DFT results

## trigonal ZnHgSSe (space group P3m1, trigonal), (11-20) slab, 8.1 Å film
LAK results
calculated smallest direct gap: 1.906 eV

## orthorhombic tridymite (SiO2) (space group C2221, orthorhombic)
HSE06@PBE results
calculated smallest direct gap: 7.361 eV
measured: SiO2 (P42/mnm): optical gap 8.75 eV (single crystal, 290 K, optical absorption threshold)

## HfSiO4 (space group I41/amd)
PBE0@PBE results
calculated smallest direct gap: 8.581 eV

## rhombohedral Sb2SSeTe (space group R3m, rhombohedral), two-dimensional structure, 2 layers
HSE06@PBE results
calculated smallest direct gap: 0.678 eV

## orthorhombic Ge2SSe (space group Pmc21, orthorhombic), two-dimensional structure, 3 layers
HSE06@PBE results
calculated smallest direct gap: 1.710 eV
measured: bulk Ge2SSe (alloy, Pnma): smallest direct gap 1.38 eV (polarised absorption and photoreflectance)

## NaAlSSe (space group R3m), (11-20) surface, 12.6 Å film
PBE results
calculated smallest direct gap: 2.029 eV

## rhombohedral Bi4Te2Se (space group R-3m, rhombohedral)
HSE06 results
calculated smallest direct gap: 0.171 eV

## InGa3N4 (space group Cm), (010) surface, 8.2 Å film
PBEsol results
calculated smallest direct gap: 1.145 eV
measured: In0.25Ga0.75N (alloy, wurtzite, P63mc): band gap 2.71 eV (film, spectroscopic ellipsometry)

## orthorhombic MgSnO2 (space group Aem2, orthorhombic)
HSE06@PBE results
calculated smallest direct gap: 2.535 eV

## rhombohedral GaIn3N4 (space group R3m, rhombohedral), (11-20) slab, 3.4 Å film
PBEsol results
calculated smallest direct gap: 1.384 eV

## Al4PAs2Sb (space group Cm), (010) surface, 8.1 Å film
HSE06 results
calculated smallest direct gap: 1.956 eV

## 1T-SnSe2 (space group P-3m1), sheet, 2 layers
r²SCAN+rVV10 results
calculated smallest direct gap: 1.216 eV
measured: bulk SnSe2 (P-3m1): smallest direct gap 1.62 eV (optical measurement)

## monoclinic InSe (space group C2/m, monoclinic), two-dimensional structure, 2 layers
PBE+D3 results
calculated smallest direct gap: 1.671 eV
measured: bulk InSe (layered): smallest direct gap 1.42 eV (optical)

## trigonal Ga2SeS (space group P3m1, trigonal), two-dimensional structure, 2 layers
HSE06@PBE results
calculated smallest direct gap: 2.503 eV

## rhombohedral SnGe4STe4 (space group R3m, rhombohedral), (11-20) slab, 8.4 Å film
PBEsol results
calculated smallest direct gap: 0.704 eV

## rhombohedral ZnGeBr6 (space group R3, rhombohedral), two-dimensional structure, 5 layers
HSE06@PBE results
calculated smallest direct gap: 2.337 eV